Simulation summary

[optB86b-vdW] rock-salt tantalum(IV) carbide, (110) biaxial strain, ε = +1.6%: density of states within about 0.2 eV of the Fermi level = 0.325 states/eV per atom, mean Fermi velocity = 9.200 10⁵ m/s, Drude plasma energy (mean over directions) = 8.051 eV, resistivity times mean free path, ρλ (mean over directions) = 7.149 10⁻¹⁶ Ω m²; vs lab value: unstrained TaC (Fm-3m): plasma energy 7.9 eV (fit to optical phase data)
[r2SCAN+SOC] A15 V3Au [Pm-3n]: density of states within about 0.2 eV of the Fermi level = 1.631 states/eV per atom
[HSEsol] CdBePH [P3m1]: density of states within about 0.2 eV of the Fermi level = 0.119 states/eV per atom
[r2SCAN+rVV10] Ni2CuLa2 [Immm, #71]: density of states within about 0.2 eV of the Fermi level = 0.762 states/eV per atom
[HISS] Cu3Ag [I4/mmm]: density of states within about 0.2 eV of the Fermi level = 0.218 states/eV per atom, mean Fermi velocity = 14.66 10⁵ m/s
[HSE03] Sn2GePb5 [Cmm2, #35], +3% (001) biaxial strain, out-of-plane dimension fixed: density of states within about 0.2 eV of the Fermi level = 0.191 states/eV per atom, energy relative to the unstrained cell = 14.90 meV/atom, mean in-plane stress, positive in tension = 1.959 GPa
[revTPSS] MoTa3 [P2/m, #10]: density of states within about 0.2 eV of the Fermi level = 1.033 states/eV per atom, mean Fermi velocity = 4.556 10⁵ m/s
[DFT-LDA] IrNiCu4 [P4/mmm]: density of states within about 0.2 eV of the Fermi level = 0.766 states/eV per atom
[r2SCAN meta-GGA] Zr4Ti2B3C [C2, #5], in the Hf2Zr4B3C lattice: density of states within about 0.2 eV of the Fermi level = 0.539 states/eV per atom
[TM] AgCu4Au [F-43m, #216]: density of states within about 0.2 eV of the Fermi level = 0.331 states/eV per atom
[optB86b-vdW] Pt6Y2B [Fm-3m, #225]: density of states within about 0.2 eV of the Fermi level = 0.637 states/eV per atom
[MS-B86bl] GaCuLaSc [F-43m, #216]: density of states within about 0.2 eV of the Fermi level = 0.887 states/eV per atom, mean Fermi velocity = 2.413 10⁵ m/s
[r2SCAN+SOC] Heusler SnPd2Sc: density of states within about 0.2 eV of the Fermi level = 0.441 states/eV per atom, mean Fermi velocity = 5.271 10⁵ m/s
[HSE06 hybrid DFT] CaAl3Ge [Cm], on the lattice of CaGa3Ge: density of states within about 0.2 eV of the Fermi level = 0.251 states/eV per atom
[r2SCAN meta-GGA] Ir5Cr [Cmmm, #65]: density of states within about 0.2 eV of the Fermi level = 0.728 states/eV per atom, spin polarisation near the Fermi level = 22.77 %, largest spin moment on one atom = 2.341 μB
[HSE06 hybrid DFT] Pd2WTi3 [Cmmm, #65], pressure: 3 GPa: density of states within about 0.2 eV of the Fermi level = 0.709 states/eV per atom
[DFT (PBEsol)] Sc2PtAg [P4/mmm] (remark: doubtful): density of states within about 0.2 eV of the Fermi level = 0.729 states/eV per atom, mean Fermi velocity = 5.026 10⁵ m/s
[r2SCAN meta-GGA] RuW2Ta3 [P4/mmm, #123]: density of states within about 0.2 eV of the Fermi level = 0.468 states/eV per atom, Drude plasma energy (mean over directions) = 5.156 eV, Drude plasma energy (in the basal plane) = 5.375 eV, Drude plasma energy (along c) = 4.690 eV, resistivity times mean free path, ρλ (mean over directions) = 12.45 10⁻¹⁶ Ω m², resistivity times mean free path, ρλ (in the basal plane) = 11.65 10⁻¹⁶ Ω m²
[HSE06 hybrid DFT] NbZr2C [Cmcm], +1% biaxial strain in the (010) plane: density of states within about 0.2 eV of the Fermi level = 0.693 states/eV per atom, energy relative to the unstrained cell = 2.967 meV/atom, mean in-plane stress, positive in tension = 2.844 GPa
[r2SCAN meta-GGA] In4CuNi [P4/mmm, #123]: density of states within about 0.2 eV of the Fermi level = 0.340 states/eV per atom, Drude plasma energy (mean over directions) = 7.530 eV, Drude plasma energy (in the basal plane) = 7.670 eV, Drude plasma energy (along c) = 7.242 eV, resistivity times mean free path, ρλ (mean over directions) = 9.997 10⁻¹⁶ Ω m², resistivity times mean free path, ρλ (in the basal plane) = 9.633 10⁻¹⁶ Ω m²
[HSE06 hybrid DFT] MgAgCaSi2 [I-4m2, #119]: density of states within about 0.2 eV of the Fermi level = 0.160 states/eV per atom, shear modulus (Hill average) = 46.55 GPa, Young's modulus (Hill average) = 113.3 GPa, elastic constant C11 = 120.3 GPa, elastic constant C12 = 33.86 GPa, elastic constant C13 = 36.99 GPa
[r2SCAN meta-GGA] Pt3Ni [Pmmm, #47], in the NiCu3 lattice: density of states within about 0.2 eV of the Fermi level = 1.282 states/eV per atom
[DFT (PBEsol)] BiHgOTe [Cmme, #67], pressure: 1.5 GPa: density of states within about 0.2 eV of the Fermi level = 0.583 states/eV per atom
[DFT (PBEsol)] platinum monogermanide [P213, #198]: density of states within about 0.2 eV of the Fermi level = 0.333 states/eV per atom